First-principles data

Formula  Symmetry  System  Method  Remark  Result  observed
Ag3AsO4  P-43n  -  PBE  -  theoretical density 6.370 g/cm³; mean nearest-neighbour (NN) spacing 1.981 Å; cell parameter a 6.224 Å  density = 6.657 g/cm³, a = 6.132 Å (H2_1, 90 K, diffraction)
B20 FeSi  -  -  PBEsol  -  V/N 10.8 Å3/atom  -
CsRbPb2Sn2O7  P3  +1% uniaxial deformation along [1-100]  PBEsol  doubtful: the cells may differ in a second way, such as a distortion that only some of them made, so their differences needn't come from the stated change  V/N 22.0 Å3/atom  -
bcc Fe  Im-3m  at 6 GPa  RPBE  -  DOS within ~0.2 eV of E_F 0.958 states/eV per atom; Fermi velocity averaged over the Fermi surface 3.940 10⁵ m/s; DOS spin polarization near E_F 45.52 %; largest on-site spin moment 2.213 μB; polarization-averaged intraband plasma energy 6.669 eV; ρ × λ (directional average) 5.476 10⁻¹⁶ Ω m²  Fe (Im-3m) at ambient pressure: plasma energy = 4.09 eV (Drude fit by eye to infrared optical constants); Fe (bcc, Im-3m) at ambient pressure: ordered moment = 2.2 μB (for Fe, 0 K, neutron diffraction)
ordered Cd0.5Hg0.5S0.5Te0.5  P3m1  -1% biaxial strain parallel to (0001)  PW91  -  lowest optical phonon frequency at Γ (imaginary shown as negative) 21.91 cm-1  -
MgHgZnTe3  Imm2  +1% uniaxial deformation along [010]  PBEsol  -  E(ε) − E(0) 0.409 meV atom⁻¹; tension-positive uniaxial stress 0.439 GPa; hole eff. mass (directional harmonic avg.) 0.157 m_0  -
CsCl-type CsAu  Pm-3m  under 4 GPa  r2SCAN  -  cell parameter a 4.032 Å; theoretical density 8.359 g/cm³; mean nearest-neighbour (NN) spacing 3.492 Å; smallest first-neighbour distance of cesium 3.492 Å; longest center-to-vertex distance in the Cs coordination polyhedron 3.492 Å; relative change in volume ΔV/V_0 -16.47 %  CsAu (CsCl type, Pm-3m) at ambient pressure: density = 7.065 g/cm³; CsAu (Pm-3m) at ambient pressure: a = 4.263 Å (X-ray diffraction)
GeSi3O8  Immm  +0.75% biaxial strain in the (001) plane  PBE  -  computed min. direct gap 2.939 eV  -
ZrSiS  P4/nmm  +0.8% biaxial strain parallel to (110)  PET-MAD-S 1.6 (machine-learned potential)  -  E(ε) − E(0) 1.710 meV atom⁻¹; mean in-plane stress (negative in compression) 2.025 GPa  -
Ge5OSe4  I4/mmm  -  MACE-MPA-0 (machine-learned potential)  -  ΔE_f -0.28 eV/atom  -
palmierite-type Sr3P2O8  -  +1.6% biaxial strain parallel to (0001)  mBJ  -  electron effective mass 2.24 m_0  -
SrCaAsI  Pmm2  -  rev-vdW-DF2  -  hole eff. mass (directional harmonic avg.) 0.859 m_0  -
rutile SnO2  P42/mnm  -  LDA  -  bulk modulus 207 GPa  bulk modulus = 205 GPa
ordered Ga0.4In0.2Al0.4N  R3m  -  B3LYP  -  computed band gap 3.06 eV  -
LiCoPO4  I-4  -  revPBE  -  largest on-site spin moment 2.417 μB  LiCoPO4 (olivine, orthorhombic, Pnma): ordered moment = 3.54 μB (single crystal, for Co, 2 K, single-crystal neutron diffraction)
NaO  P4/mmm  -  r2SCAN+rVV10  -  DOS within ~0.4 eV of E_F 0.448 states/eV per atom  -